Computed values

Formula & Symmetry & System & Functional & Remark & Result & expt. \\
\hline
EuI2 & Pbca & (010) surface, 14.8 Å film & r2SCAN & - & maximum spin magnetic moment on a single atom 6.982 μB & - \\
RbNiBr3 & P63/mmc & (10-10) surface, 18.8 Å film & HSE06 & not the ground state & maximum spin magnetic moment on a single atom 1.647 μB & - \\
I$_5$K$_3$Na$_2$ & Immm, orthorhombic & S$_{\mathrm{I}}$ (next to 4 K and 2 Na), 1 in 15 & r2SCAN & doubtful: two programs disagree under PBEsol & maximum spin magnetic moment on a single atom 0.808 μB & - \\
Ge$_2$O$_6$V & C2/c, monoclinic & - & HSE12s & - & maximum spin magnetic moment on a single atom 0.848 μB & - \\
CdCl$_6$CrTl (11-20) surface & P312, trigonal & 13.0 Å film & r²SCAN+rVV10 & - & maximum spin magnetic moment on a single atom 2.809 μB & - \\
FeO$_3$Pt & Cmmm, orthorhombic & - & PBEsol & - & maximum spin magnetic moment on a single atom 3.688 μB & - \\
Br$_2$Cl$_4$K$_2$Mn (101) surface & I4/mmm, tetragonal & 17.0 Å film & vdW-DF-C09 & - & maximum spin magnetic moment on a single atom 2.947 μB & - \\
CoCr$_2$GaO$_6$ & R3, rhombohedral & - & PBEsol+U & - & maximum spin magnetic moment on a single atom 2.449 μB & - \\
SrFe2OSe2 & Pmmn & - & r²SCAN+rVV10 & not the ground state & maximum spin magnetic moment on a single atom 3.318 μB & ordered moment 3.5 μB (for Fe, 10 K, neutron powder diffraction) \\
CrF$_6$Tl$_2$ (11-20) surface & P-3m1, trigonal & 8.7 Å film & HISS & - & maximum spin magnetic moment on a single atom 1.756 μB & - \\
CoNi$_2$Pt$_3$ & C2/m, monoclinic & - & r2SCAN & - & maximum spin magnetic moment on a single atom 2.203 μB & - \\
lanthanum chromium oxide & R-3c, rhombohedral & - & r2SCAN & - & maximum spin magnetic moment on a single atom 2.743 μB & LaCrO3 (Pnma): ordered moment 2.49 μB (powder, for Cr, neutron diffraction) \\
F$_6$RuTl & R-3m, rhombohedral & - & r²SCAN+SOC & - & maximum spin magnetic moment on a single atom 2.174 μB; largest magnitude of the atomic orbital moment μ$_L$ 0.030 μB & - \\
AuCrTe$_2$ (10-10) surface & R-3m, rhombohedral & 10.3 Å film & HSE06 & - & maximum spin magnetic moment on a single atom 3.981 μB & - \\
molybdenum dioxide & Fm-3m, cubic & - & PBEsol & - & maximum spin magnetic moment on a single atom 1.401 μB & - \\
MgO$_3$V & Cmcm, orthorhombic & - & PBEsol & - & maximum spin magnetic moment on a single atom 0.754 μB & - \\
Co$_4$Sc$_5$Sn (110) surface & P4/mmm, tetragonal & 8.7 Å film & HSE06 & doubtful & maximum spin magnetic moment on a single atom 1.596 μB & - \\
Ni2Mo3O8 & P63mc & - & r²SCAN+rVV10 & - & maximum spin magnetic moment on a single atom 1.664 μB & ordered moment 1.1 μB (hexagonal, polar honeycomb M2Mo3O8 type, single crystal, for Ni, 2 K, single-crystal neutron diffraction) \\
F$_6$NaRe (001) surface & Fm-3m, cubic & 4.2 Å film & HSE06 & - & maximum spin magnetic moment on a single atom 1.116 μB & - \\
KGeVCl6 & P312 & (11-20) surface, 6.5 Å film & PBEsol & doubtful: the result may have an error that comes from the set-up or the analysis & maximum spin magnetic moment on a single atom 1.672 μB & - \\
NaMoF6 & Fm-3m & (001) surface, 12.5 Å film & HSE06 & - & maximum spin magnetic moment on a single atom 0.856 μB & - \\
NiO$_4$Rb$_4$ (010) surface & C2/m, monoclinic & 6.3 Å film & PBEsol & - & maximum spin magnetic moment on a single atom 0.948 μB & - \\
RbNiC2N2Br & I4/mmm & - & PBEsol & - & maximum spin magnetic moment on a single atom 1.431 μB & - \\
RbCdCrCl6 & P312 & - & r²SCAN+rVV10 & - & maximum spin magnetic moment on a single atom 2.819 μB & - \\
FeAsO4 & Pmn21 & (100) surface, 11.6 Å film & HSE06 & not the ground state & maximum spin magnetic moment on a single atom 4.264 μB & - \\
Tl2ReCl2Br4 & C2/m & - & r²SCAN+rVV10 & not the ground state & maximum spin magnetic moment on a single atom 2.019 μB & - \\
CoPd & P3m1 & - & PBEsol & - & maximum spin magnetic moment on a single atom 1.991 μB & CoPd (alloy, Fm-3m): ordered moment 2 μB (for Co, neutron diffuse scattering) \\
Cl$_5$FRb$_2$Re & I4mm, tetragonal & V$_{\mathrm{F}}$[0], 36-atom cell & r²SCAN+rVV10 & doubtful: the result may have an error that comes from the set-up or the analysis & maximum spin magnetic moment on a single atom 2.584 μB & - \\
CoLi$_{35}$O$_{36}$ & R-3m, rhombohedral & - & WC & - & maximum spin magnetic moment on a single atom 1.870 μB & - \\
Mg4VO5 & I4/m & - & N12-SX & not the ground state & maximum spin magnetic moment on a single atom 2.594 μB & - \\
gadolinium scandate (001) surface & P2$_1$/m, monoclinic & 12.0 Å film & HSE12s & - & maximum spin magnetic moment on a single atom 6.958 μB & - \\
MgMnSi (100) surface & P4/nmm, tetragonal & 9.5 Å film & HSE06 & doubtful: the result may owe much to the strain of another method's geometry & maximum spin magnetic moment on a single atom 3.707 μB & - \\